DFT results

When trigonal BGaP2 (P3m1, #156) is calculated with r2SCAN meta-GGA, the a-axis lattice constant is 3.506 Å, the lattice constant c is 5.920 Å, the density ρ is 3.753 g/cm^3 and the average nearest-neighbor distance ⟨d_NN⟩ is 2.082 Å.
When trigonal C2SiTi (P3m1, #156) (-1.5% (11-20) biaxial strain) is calculated with MACE-MPA-0+D3(BJ) (machine-learned potential), the volume per atom is 11 Å³/atom.
We ran DFT (PBEsol) on B2 IrLu and found that its elastic constant C12 is 166.2 GPa and its elastic constant C44 is 79.40 GPa.
We ran DFT (PBEsol) on rhombohedral CoIr (R-3m, #166) (-1% (0001) biaxial strain) and found that its ε_⊥ (normal to the (0001) plane) is 0.493 %.
We ran DFT (PBE) on trigonal BaHf3O9Sr2 (P-3m1, #164) (remark: doubtful) and found that its enthalpy of formation is -3.3 eV atom⁻¹.
We ran r2SCAN+rVV10 on YNbO4 (P-4m2) (at 1.5 GPa) and found that its computed bandgap is 2.1 eV. Measurements on YNbO4 (C2/c) at ambient pressure find a band gap of 4.1 eV.
We ran DFT (PBEsol) on tetragonal AgGaY2 (P4/mmm, #123) (at a pressure of 1.5 GPa) and found that its relative change in volume ΔV/V_0 is -1.937 %.
When perovskite cesium cadmium fluoride (uniaxial [001] strain of +3.6%, laterally clamped) is calculated with HSE06@PBE, the computed bandgap is 5.2 eV.
We ran SevenNet-0 (machine-learned potential) on rhombohedral Ag3AsO3 (R3c, #161) (-2% (0001) biaxial strain) and found that its ΔE vs. the undeformed cell is 3.025 meV per atom and its average in-plane normal stress (+ tensile, − compressive) is -1.694 GPa.
When monoclinic Bi2O8SiW (Pm, #6) is calculated with rev-vdW-DF2, the volume per atom is 15 Å³/atom.
We ran DFT (PBE) on monoclinic CoPt2Si4Ti (Pm, #6) and found that its enthalpy of formation is -0.5 eV atom⁻¹.
We ran r2SCAN meta-GGA on a two-dimensional (2D) nanosheet of InNb2S4ScSe4 (+2% in-plane biaxial strain) (remark: doubtful) and found that its electron affinity χ is 5.6 eV.
When trigonal CrN2Zr (P-3m1, #164) (at the lattice parameters of ZrMoN2) is calculated with DFT (PBEsol), the magnetization M is 0.5 μB/atom.
When orthorhombic CoNi2Si6 (Immm, #71) (-0.5% (001) biaxial strain) is calculated with DFT (PBEsol), the a-axis lattice constant is 3.763 Å, the b is 5.305 Å, the lattice constant c is 11.39 Å, the density ρ is 5.036 g/cm^3, the average nearest-neighbor distance ⟨d_NN⟩ is 2.298 Å and the shortest Si–X distance (X in the first shell) is 2.293 Å.
We ran DFT-LDA on trigonal ordered W0.25Mo0.75N (P3m1, #156) and found that its volume per atom is 10 Å³/atom.
We ran DFT-LDA on rhombohedral ordered In0.5AlGa0.5S3 (R3, #146) (+2.4% (11-20) biaxial strain) (remark: doubtful) and found that its directionally averaged hole effective mass (harmonic mean) is 0.600 m_e.
We ran HSE06@PBE on tetragonal silica (P4_12_12, #92) (at a pressure of 5 GPa) and found that its computed minimum direct band gap is 7.683 eV. In the lab, SiO2 (P42/mnm) at ambient pressure shows an optical gap of 8.75 eV (single crystal, 290 K, optical absorption threshold).
We ran GFN1-xTB (tight binding) on monoclinic ordered Si0.5Ge0.5 (Cm, #8) (+1% (001) biaxial strain) and found that its volume per atom is 23 Å³/atom.
When orthorhombic Pd7PtSi4 (Pmm2, #25) is calculated with DFT (PBEsol), the volume per atom is 14 Å³/atom.
We ran optB88-vdW on hexagonal MoS4Ti (P-6m2, #187) (remark: doubtful: it includes the strain energy of another functional's geometry) and found that its enthalpy of formation is -1.4 eV atom⁻¹.
We ran DFT (PBEsol) on orthorhombic CdCuGa (Pmmm, #47) (-2.25% (001) biaxial strain) (remark: doubtful) and found that its ε_⊥ (normal to the (001) plane) is 1.444 %.
When Ge3Si (P3m1) (+5.4% shear strain between [1-100] and [0001]) is calculated with GFN1-xTB (tight binding) (remark: without LO-TO splitting), the highest optical phonon frequency at Γ is 329 cm-1.
We ran LDA+U on rutile TiO2 (P42/mnm) and found that its computed minimum direct band gap is 2.256 eV. In the lab, TiO2 (P42/mnm) shows a smallest direct gap of 3.2 eV (rutile).
We ran DFT (PBEsol) on orthorhombic zinc telluride (Cmcm, #63) and found that its near-Fermi-level density of states (DOS, window half-width ≈ 0.4 eV) is 0.288 states/eV per atom.